C6H12Cl4Hg2N4 (Fddd) by r²SCAN+rVV10 -> cell volume per atom 11.1 Å³ per atom; vs experiment: volume 11.42 Å³/atom (123 K, diffraction)
VCoAs (P21/m, No. 11) by DFT (r2SCAN) -> cell volume per atom 12.9 Å³ per atom
CsRbPdI4 (Pmmm) by r²SCAN+rVV10 -> cell volume per atom 46.5 Å³ per atom
Eu6NpO12 (R-3, No. 148) by DFT (r2SCAN) -> cell volume per atom 14.8 Å³ per atom
Fe2(OH)3Cl (C2/m, No. 12) by r²SCAN+U -> cell volume per atom 11.4 Å³ per atom; vs experiment: Fe2(OH)3Cl (Pnma): volume 11.50 Å³/atom (293 K, diffraction)
MnGe6Se8 (R-3, No. 148) by r²SCAN+rVV10 -> cell volume per atom 24.6 Å³ per atom
C9H9Br2CuN2 (C2/m, No. 12) by r²SCAN+rVV10 -> cell volume per atom 11.1 Å³ per atom; vs experiment: volume 11.66 Å³/atom (293 K, diffraction)
GdTeI (Pmmn) by r²SCAN+rVV10 -> cell volume per atom 38.9 Å³ per atom